bond-order (force field) run on cinnabar-type cadmium(II) telluride (space group P3_121, no. 152), -1.5% biaxial strain parallel to (10-10) finished: energy relative to the unstrained cell = 2.824 meV/atom, mean in-plane stress, positive in tension = -1.049 GPa
GW (G0W0@PBE) run on rutile GeO2 (space group P42/mnm) finished: calculated band gap = 3.63 eV [experimental value: band gap 4.68 eV (rutile, 10 K, optical absorption)]
RPBE run on orthorhombic dizinc stannate (space group Pbam, no. 55) finished: calculated smallest direct gap = 1.040 eV
PBE run on tetragonal TaAg2KS4 (space group I-42m, no. 121) finished: mean electron effective mass = 0.53 electron masses
PBEsol run on beta-trigermanium tetranitride (space group P6_3/m, no. 176), -4.5% biaxial strain parallel to (0001) finished: energy relative to the unstrained cell = 67.66 meV/atom, mean in-plane stress, positive in tension = -18.88 GPa
PBEsol run on rhombohedral Zn4Mg4S5Se3 (space group R3m, no. 160), -3% biaxial strain parallel to (0001) finished: mean electron effective mass = 0.18 electron masses
PBE run on CaSn2CdO4 (space group Pm), at 3 GPa finished: volume = 18.2 Å³ per atom
rev-vdW-DF2 run on trigonal Sn2SeCTe5 (space group P3m1, no. 156), pressure: 2 GPa finished: volume = 26.5 Å³ per atom
PBEsol run on orthorhombic AuPd2 (space group Immm, no. 71), strained +6.75% in shear between [100] and [010] finished: density of states within about 0.2 eV of the Fermi level = 1.304 states/eV per atom, energy relative to the unstrained cell = 17.34 meV/atom, shear stress = 5.388 GPa
PBEsol run on trigonal Pb3Si5C4Ge4 (space group P3m1, no. 156), pressure: 5 GPa finished: calculated band gap = 0.00 eV
PET-MAD-S 1.6 (machine-learned potential) run on marcasite-type osmium diantimonide finished: lowest optical phonon at the zone centre (negative if imaginary) = 94.58 cm⁻¹
PBE run on monoclinic Ag5In3O4 (space group C2/m, no. 12), pressure: 4 GPa finished: density of states within about 0.4 eV of the Fermi level = 0.226 states/eV per atom
r²SCAN+rVV10 run on trigonal Hf2Se3Te (space group P3m1, no. 156), P3m1 chemical order, 25% hetero-pairs finished: density of states within about 0.4 eV of the Fermi level = 0.143 states/eV per atom
PBE+D3(BJ) run on In3P2Sb (space group Imm2) finished: formation energy = -0.15 eV per atom
PET-OMat-S (machine-learned potential) run on orthorhombic Al3CdPd2 (space group Fmm2, no. 42) (remark: without LO-TO splitting) finished: highest zone-center phonon frequency = 312 cm⁻¹
PBEsol run on trigonal Zr2GeSiO8 (space group P3, no. 143) finished: calculated band gap = 4.72 eV
WC run on CuGaO2 (space group R3m), at 1.5 GPa finished: volume = 11.8 Å³ per atom [experimental value: CuGaO2 (R-3m) at ambient pressure: volume 11.32 Å³/atom (diffraction)]
PBE run on orthorhombic Al3B5C (space group Amm2, no. 38) finished: volume = 8.7 Å³ per atom
r2SCAN run on orthorhombic NbHfSr2O6 (space group Pmmm, no. 47) finished: density = 6.667 g/cm³, mean distance to the nearest neighbour = 2.198 Å, lattice constant a = 4.068 Å, lattice constant b = 4.070 Å, lattice constant c = 8.162 Å, mean distance from the Nb site to its 6 nearest neighbours = 2.030 Å
PBE run on CoNiSi2 (space group Pmn21), -0.5% biaxial strain in the (100) plane finished: lattice constant a = 3.188 Å, lattice constant b = 5.195 Å, lattice constant c = 5.771 Å, density = 6.039 g/cm³, mean distance to the nearest neighbour = 2.276 Å, shortest distance from Co to its first shell of neighbours = 2.290 Å
PBEsol run on tetragonal Al2O2Te (space group I4/mmm, no. 139) finished: density of states within about 0.2 eV of the Fermi level = 0.302 states/eV per atom
PBEsol run on trigonal CuLi2Br3 (space group P-3m1, no. 164) finished: volume = 19.3 Å³ per atom
PBE run on HfZrO4 (space group Pc), at 4.5 GPa finished: volume = 11.6 Å³ per atom
PBEsol run on tausonite (strontium titanium oxide), uniaxial strain ∥ [110]: -1% finished: energy relative to the unstrained cell = 1.116 meV/atom, uniaxial stress, positive in tension = -2.935 GPa